Experiment gives bulk Pd2Si (P-62m) a band gap of 0 eV (a metal, no gap). PBEsol gives the (10-10) hexagonal Pd2Si surface (5.6 Å film) a calculated energy band gap of 0.00 eV.

PBE gives a neutral Al vacancy (site 3 of 3) in GaAlAs2 (P1) (24-atom cell) an average outward displacement of the defect's nearest neighbors of -0.083 Å and a max. displacement of host atoms of 0.143 Å.

r2SCAN predicts that the (11-20) surface of PbGe3 (P3m1) (10.5 Å film) has a workfunction of 4.52 eV.

HSE06 predicts that the (11-20) surface of Tl2ClBr (R-3m) (9.1 Å film) has an IP of 6.00 eV.

PBE+D3(BJ) predicts that a free-standing 2D crystal of ZrSn2S6 (C2/m) (1 layer) has an electron band mass of 0.65 m_e.

PET-OMAD-S (machine-learned potential) predicts that v_{V} (q = 0) in VTaC2 (R-3m) (28-atom cell, from the pure elements) has a formation energy of 4.39 eV.

r2SCAN predicts that EuIn2As2 (P6_3/mmc) (remark: doubtful) has a density of states within about 0.4 eV of the Fermi energy of 0.328 states/eV per atom and a DOS spin polarization near EF of 82.35 %.

PBE gives the (100) AgAl5 surface (C2/m) (7.1 Å film) a workfunction of 4.03 eV.

HSE06 gives the (11-20) CsRbSnF6 surface (P3m1) (9.3 Å film) a conduction band minimum below the vacuum level of 2.49 eV.

r2SCAN+D4 gives Ga2NP (P3m1) a density of states within about 0.2 eV of the Fermi energy of 0.061 states/eV per atom.

PBEsol gives MoCo (P4/mmm) (remark: doubtful) a density of states within about 0.2 eV of the Fermi energy of 0.625 states/eV per atom.

Experiment gives PtBi (P63/mmc) a volume of 22.13 Å³/atom (diffraction). LDA predicts that NiAs-type PtBi has an average volume per atom of 22.3 Å³/atom.

PBE gives the (001) Co2GeSi surface (P2_1) (13.6 Å film) a workfunction of 4.46 eV.

LAK gives the (001) orthorhombic Ag2SO4 surface (Fddd) (15.3 Å film) a calculated direct band gap of 1.667 eV.

Experimentally, ZnSe (F-43m) has a surface energy of 0.6 J/m² ((110) face, fracture energy, fracture experiments). PBE gives the (10-10) wurtzite ZnSe surface (P6_3mc) (13.8 Å film) (remark: doubtful: it includes the strain energy of another functional's geometry) a surface energy of 0.34 J m⁻².

vdW-DF-C09 gives Ni2InSn (Fm-3m) a density of states within about 0.2 eV of the Fermi energy of 0.325 states/eV per atom and an average Fermi velocity of 7.941 10⁵ m/s.

PBE gives W_{Zr} in Hf2ZrC3 (P-3m1) (1 in 4) a cell parameter a of 3.276 Å, a c lattice constant of 8.024 Å, an avg. dopant–NN distance (6 neighbors) of 2.253 Å and a relative change in mean atomic volume of -2.239 %.

PBE predicts that N_{C} in Nb2C (P-3m1) (1 in 9) has a cell parameter a of 3.133 Å, a c lattice constant of 4.975 Å, an avg. dopant–NN distance (6 neighbors) of 2.193 Å and a relative change in mean atomic volume of -0.303 %.

When Al7As4Sb3 (alloy, F-43m) is measured, the band gap is 1.64 eV (film, photocurrent spectrum). PBE+D3(BJ) gives Al7As4Sb3 (R3m) a calculated widest DOS gap near the Fermi level EF of 0.650 eV and a calculated energy gap between occupied and unoccupied states of 0.650 eV.

PBEsol+D3(BJ) predicts that In5As3Sb2 (Cm) has an average volume per atom of 30.2 Å³/atom.

r2SCAN gives ZrTiCu2 (Cm) a density of states within about 0.4 eV of the Fermi energy of 0.958 states/eV per atom.

PBEsol predicts that a neutral Sr-on-Ba antisite in BaSrO2 (C2/m) (under -3.6% of biaxial strain in the (11-20) plane ({110} on the underlying cubic axes), 36-atom cell) has an average outward displacement of the defect's nearest neighbors of -0.089 Å and a max. displacement of host atoms of 0.098 Å.

Measurements on MgO (Fm-3m) find an electron affinity of 0.85 eV. r2SCAN+D4 gives the (11-20) surface of wurtzite MgO (P63mc) (13.2 Å film) a conduction band minimum below the vacuum level of 2.02 eV.

PBEsol predicts that the (11-20) MgBeO2 surface (P3m1) (4.5 Å film) has a surface energy of 0.94 J m⁻².